[r²SCAN+rVV10] S3SnZr (Pnma): volume per atom = 24.0 Å3/atom [lab value: volume 23.63 Å³/atom (295 K, diffraction)]
[r2SCAN meta-GGA] BCuSSe (Pna2_1): formation enthalpy = -0.31 eV per atom
[PBE perturbation theory for the electronic part and Born charges, with r²SCAN-D4 force constants] SiO2 in the Theta-1 (TON) structure with 10 CF2 groups at bridging sites: εs = 3.85
[r2SCAN meta-GGA] LiBeN (R-3m): calculated smallest direct gap = 4.43 eV
[DFT (PBEsol)] +0.7%-strained Si(111) with a mixed 2:1 H/I termination: surface grafting energy = -0.267 eV per site
[r²SCAN+rVV10] BrCl2K3 (I4/mmm): calculated energy gap = 5.35 eV
[r2SCAN meta-GGA] InIr2Th2 (P4/mbm): volume per atom = 23.1 Å3/atom
[r²SCAN+rVV10] RuSTe (P2_13): density = 7.88 g cm⁻³, E_compound − E_competing phases = 64 meV atom⁻¹, cohesive energy per atom = 4.60 eV per atom
[r²SCAN+rVV10] ClH3Rb4 (Im-3m): magnetic moment per atom = 0.00 μB per atom
[VASP (PBEsol with hybrid band edges)] SnO2 grown in a hydrogen ambient (10^0 bar, 950 °C, anion share 1) with Ga at a doping level of 10^15 cm⁻³ and given a post-growth anneal at 950 °C (remark: hydrogen from H2 or its compound with the anion, whichever gives it the lower chemical potential): Fermi energy εF at a temperature of 300 K = 1.04 eV, common logarithm of the solubility per cubic centimeter = 18.08, thermodynamic supersaturation = -1.19 eV
[r2SCAN meta-GGA] GdPt (Pnma): magnetic moment per atom = 3.65 μB per atom [lab value: saturation moment per atom 3.35 μB (polycrystal, 4.2 K, spontaneous magnetization)]
[r²SCAN+rVV10] Fe2PdS6 (P2_1/c) (remark: the magnetic order is undecided): magnetic moment per atom = 0.02 μB per atom
[DFT (PBEsol)] Mg3Zn4Ge4TeO18 (P3): shallow-donor binding energy in the hydrogenic effective-mass approximation = 26.14 meV, effective Bohr radius of a hydrogenic donor = 20.6 Å, static dielectric constant for point-charge screening = 13.3
[VASP (PBEsol)] Ge:Ga ([Ga] = 10^20 cm⁻³) grown at 850 °C (remark: in holes, at the solubility limit): log10 of the maximum achievable doping in cm⁻³ = 20.93
[r2SCAN meta-GGA] Al3BO6 (P2_1): density = 3.78 g cm⁻³, E_compound − E_competing phases = 34 meV atom⁻¹, cohesive energy per atom = 6.51 eV per atom
[r²SCAN+rVV10] Au2CsZn2 (I4/mmm): density = 9.16 g cm⁻³, cohesive energy per atom = 2.50 eV per atom, DOS at the Fermi level = 0.28 per eV per atom